According to r2SCAN+SOC, InAl2P2Sb in Cm has a V/N of 24.8 A^3/atom. According to N12, AuW2Se4 in Fd-3m has a V/N of 21.2 A^3/atom. According to vdW-DF2, Bi6In3SbAs2 in C2/m has a V/N of 34.7 A^3/atom. At the MACE-MPA-0 (machine-learned potential) level, Mn2LaSi2N in Cmmm (+0.5% uniaxial strain along [100]) shows a V/N of 14.4 A^3/atom. At the rMS-RPBEl level, low cristobalite (silicon dioxide) shows a V/N of 15.8 A^3/atom. In the lab, it shows a volume of 14.27 Å³/atom (296 K, diffraction). At the SOGGA level, MoSrNO2 in P4/mmm shows a V/N of 12.2 A^3/atom. According to PBEsol, ordered Ta0.5Nb0.5Ir5 in C2/m has a V/N of 14.5 A^3/atom. According to PET-OMAD-S (machine-learned potential), Cd2GeSe4 in C2 has a V/N of 25.9 A^3/atom. According to r2SCAN+D3(BJ), PF3 (trifluorophosphine) in Ama2 (remark: doubtful: two programs disagree under rev-vdW-DF2) has a V/N of 16.3 A^3/atom. According to rVV10, C14H4S12 in P-1 has a V/N of 15.2 A^3/atom. In the lab, it shows a volume of 15.67 Å³/atom (292 K, diffraction). According to PBEsol, Ni5Sn in R32 (spins alternating (10-10) planes) has a V/N of 11.8 A^3/atom. According to CHGNet 0.3.0 (machine-learned potential), Np (neptunium) in P4/nmm (+2% biaxial strain in the (001) plane) (remark: doubtful: it relaxed to a cell whose proportions differ from the given one's by over 8%) has a V/N of 18.5 A^3/atom. In the lab, unstrained Np (Pnma) shows a volume of 19.22 Å³/atom (diffraction).